* zinc-blende InP (space group F-43m), +2.4% uniaxial strain along [111]: SevenNet-l3i5+D3(BJ) (machine-learned potential) strain energy per atom 4.785 meV atom⁻¹, uniaxial stress (tension positive) 2.499 GPa
* rock salt barium selenide: PET-OMAD-S (machine-learned potential) atomic volume 35 A^3/atom [lab value: volume = 35.94 Å³/atom (diffraction)]